Formula & Symmetry & Case & Theory & Remark & Result & expt. \\
\hline
LaCu3Ge & Cm & - & DFT (PBEsol) & - & V/N 17 A^3/atom & - \\
A15 V3Pd & Pm-3n, No. 223 & - & DFT (PBEsol) & without LO-TO splitting & highest Γ-point phonon frequency 265 cm⁻¹ & - \\
TaP & I41md, No. 109 & -2.4% uniaxial strain along [110] & SG4 & - & V/N 15 A^3/atom & - \\
In2GaN3 & P3m1, No. 156 & - & DFT (PBEsol) & - & E_f -0.1 eV atom⁻¹ & - \\
HfNi2B2 & I4/mmm, No. 139 & - & r2SCAN+rVV10 & - & E_f -0.7 eV atom⁻¹ & - \\
Pd2Si & Fm-3m, No. 225 & - & MACE-MPA-0 (machine-learned potential) & - & GH 44.52 GPa; Young's modulus (Voigt–Reuss–Hill average) 120.5 GPa; stiffness matrix element C11 203.8 GPa; stiffness matrix element C12 104.1 GPa; stiffness matrix element C44 41.29 GPa; Poisson's ratio (Voigt–Reuss–Hill average) 0.354 & - \\
NaCl-type ScS & - & -2.25% uniaxial strain along [001], other dimensions held & DFT (PBEsol) & - & lowest optical phonon frequency at Γ (imaginary shown as negative) 322.9 cm⁻¹ & - \\
CsVOBr4 & C2, No. 5 & - & DFT (r2SCAN) & doubtful & static dielectric constant ε0 7 & - \\
Ag2CuPS4 & I-4, No. 82 & - & hybrid DFT (HSE06) & - & V/N 20 A^3/atom & - \\
ordered Mg0.25Zn0.75Te & P-4m2, No. 115 & - & DFT (r2SCAN) & - & density 5.086 g/cm³; avg. NN distance rNN 2.672 angstrom; unit cell dimension a 4.375 angstrom; unit-cell edge length c 12.47 angstrom; average distance from the Te site to its 4 nearest neighbors 2.687 angstrom & - \\
FeTaO4 & I-4m2, No. 119 & -3.6% biaxial strain in the (001) plane, other dimensions held & r2SCAN0 & - & largest single-site spin moment (m_max) 4.214 μB & unstrained FeTaO4 (P42/mnm): ordered moment 2.96 μB (for Fe, 77 K) \\
CaZn2Al2 & P4/nmm, No. 129 & - & r2SCAN+SOC & - & E_f -0.3 eV atom⁻¹ & - \\
AgZnSO4F & C2/c, No. 15 & - & PBEsol+D3 & doubtful & hole conductivity effective mass (directional harmonic mean) 6.055 mₑ & - \\
Ga2SeTeS & Cc & - & r2SCAN+D4 & doubtful: it includes the strain energy of another functional's geometry & E_f -0.6 eV atom⁻¹ & - \\
Na2MnSnSe4 & I-4, No. 82 & - & DFT (r2SCAN) & - & E_f -0.9 eV atom⁻¹ & - \\
W3TiSi8 & P4/mmm, No. 123 & - & DFT (r2SCAN) & - & density 8.429 g/cm³; avg. NN distance rNN 2.609 angstrom; unit cell dimension a 3.203 angstrom; unit-cell edge length c 15.83 angstrom; average distance from the Ti site to its 10 nearest neighbors 2.643 angstrom & - \\
zinc-blende InN & - & -1% uniaxial strain along [110] & WC & - & V/N 16 A^3/atom & unstrained InN (P63mc): volume 15.39 Å³/atom (diffraction) \\
HfZr2Ti3Nb3Ga3 & Cmm2 & - & PBEsol+DMFT & - & largest long-lived d-shell local moment in the paramagnetic state 0.173 μB; maximum equal-time d-shell moment 1.752 μB; quasiparticle mass enhancement 1.110 & - \\
Ta2NbMoC3 & R3m, No. 160 & - & SevenNet-l3i5 (machine-learned potential) & without LO-TO splitting & highest Γ-point phonon frequency 613 cm⁻¹ & - \\
Al4GeO8 & C2/m, No. 12 & - & DFT (LDA) & - & electron effective mass m* 0.42 mₑ & - \\
ordered In2.5Ga0.5S4 & I-4, No. 82 & - & HISS & - & V/N 23 A^3/atom & - \\
HfPbS3Te & P3m1, No. 156 & - & rVV10 & - & DOS near EF (about ±0.2 eV) 0.422 states/eV per atom; GH 10.01 GPa; Young's modulus (Voigt–Reuss–Hill average) 27.21 GPa; stiffness matrix element C11 77.69 GPa; stiffness matrix element C12 36.56 GPa; stiffness matrix element C13 13.50 GPa & - \\
PtMn & P4/mmm, No. 123 & +2.25% biaxial strain in the (110) plane & SCAN & - & magnetic moment per atom 0.0 μB/atom & - \\
Tl4InP3S3 & Pmm2 & - & PBEsol+D3(BJ) & doubtful: it includes the strain energy of another functional's geometry & E_f 0.0 eV atom⁻¹ & - \\
KNa2ZnH5 & Immm & -1.5% biaxial strain in the (001) plane & DFT (PBEsol) & - & static dielectric constant ε0 14 & - \\
ordered In0.8Ga0.2P0.6Sb0.4 & R3m, No. 160 & - & PET-OMAD-S (machine-learned potential) & without LO-TO splitting & highest Γ-point phonon frequency 315 cm⁻¹ & - \\
NbIrCo4 & F-43m, No. 216 & - & SOGGA & - & magnetic moment per atom 0.9 μB/atom & - \\
RbLiS & F-43m & - & DFT (r2SCAN) & without LO-TO splitting & highest Γ-point phonon frequency 190 cm⁻¹ & - \\
Sc2RuPd & Fm-3m, No. 225 & - & DFT (PBEsol) & - & E_f -0.8 eV atom⁻¹ & - \\
Ga5AlP4As2 & P3m1, No. 156 & +2% uniaxial strain along [11-20], other dimensions held & hybrid DFT (HSE06) & - & avg. NN distance rNN 2.357 angstrom; shortest Al–X distance (X in the first shell) 2.412 angstrom; distance from Al to its farthest first-shell neighbor 2.534 angstrom & - \\
Sc2LiGa3 & P3m1 & - & HISS & - & V/N 18 A^3/atom & - \\
CaCu2In & Fm-3m & - & RPA@r2SCAN & - & E_f -0.1 eV atom⁻¹ & - \\